Computed values

MgCoGe (P4/nmm, no. 129)
functional: MACE-MPA-0 (machine-learned potential)
volume: 15.7 Å^3/atom

BaIr2Sn2 (I4/mmm)
functional: BEEF-vdW
remark: doubtful: it includes the strain energy of another functional's geometry
heat of formation: -0.37 eV/atom

LaSc2AlO6 (R3, no. 146)
functional: vdW-DF-cx
volume: 11.5 Å^3/atom

MoAl5 (R-3c)
functional: DFT (r2SCAN)
cell parameter a: 4.904 Å
c-axis length: 26.20 Å
experiment: a = 4.951, c = 26.23 Å (diffraction)

BaScZn2 (P4/mmm, no. 123)
functional: DFT (r2SCAN)
cell parameter a: 3.590 Å
c-axis length: 7.640 Å
calculated density: 5.278 g/cm3
mean nearest-neighbour distance: 2.976 Å
shortest interatomic distance: 2.746 Å

Cu8Zn4Sn4TeS11Se4 (P1, no. 1)
functional: HISS
calculated max. energy gap near E_F: 1.647 eV
calculated E_LUMO − E_HOMO: 1.647 eV

V3WAl2C2 (P3m1, no. 156), neutral vanadium-on-Al antisite defect (next to 6 Al, 3 V and 3 W), 32-atom host supercell, chemical potentials taken from the elemental phases
functional: hybrid DFT (HSE06)
remark: doubtful: it includes the strain energy of another functional's geometry
formation energy: 0.55 eV

Ga3PAs2 (C2/m, no. 12)
functional: SevenNet-l3i5 (machine-learned potential)
bulk elastic modulus: 74 GPa

Zr3Ir2RhAl3 (P31m), neutral Al-on-Zr antisite, 27-atom cell
functional: hybrid DFT (HSE06)
electronic DOS in a window of about ±0.4 eV centered on the Fermi energy: 0.434 states/eV per atom

Mg2Au4AgZn (P4/mmm), Cu substituting for Mg (14-fold site), 1 in 8
functional: DFT-PBEsol
substitutional energy: 1.50 eV

TaWCo9Cu (R3m, no. 160), point defect Ti(Ta), 1 out of 4
functional: r2SCAN+rVV10
remark: doubtful
electronic DOS in a window of about ±0.4 eV centered on the Fermi energy: 0.761 states/eV per atom
spin polarisation near the Fermi level: -62.11 %
total spin magnetic moment of the cell: 39.73 μ_B
highest spin magnetic moment among all atomic sites: 1.680 μ_B

PbSnSSe(10-10) slab (R-3m, no. 166), thickness t = 6.0 Å
functional: DFT (r2SCAN)
calculated min. direct gap: 0.927 eV

Cr2PdTe6, point defect Vac(Te)⁰ in a sheet, simulation box of 36 atoms
functional: DFT (r2SCAN)
remark: doubtful: the moment doesn't fit the electron count, so bands are partly filled on this k-mesh
total spin magnetic moment of the cell: 21.33 μ_B
highest spin magnetic moment among all atomic sites: 3.219 μ_B

Zr4VCN4(110) slab (I4mm, no. 107), thickness t = 4.5 Å
functional: DFT (r2SCAN)
mean nearest-neighbour distance: 2.145 Å
vertical distance between the film's topmost and bottommost nuclei: 2.246 Å
shortest interatomic distance: 2.041 Å

2H-tungsten telluride (P63/mmc, no. 194), point defect Zr(W), 1 out of 8
functional: PET-MAD-S 1.6 (machine-learned potential)
remark: doubtful: it includes the strain energy of another functional's geometry
substitutional energy: -2.40 eV

ringwoodite (magnesium orthosilicate), point defect Cu(Si), 1 out of 8
functional: DFT (r2SCAN)
cell parameter a: 8.096 Å
average distance from the dopant site to its 4 nearest neighbors: 1.832 Å
change in cell volume per atom: 1.298 %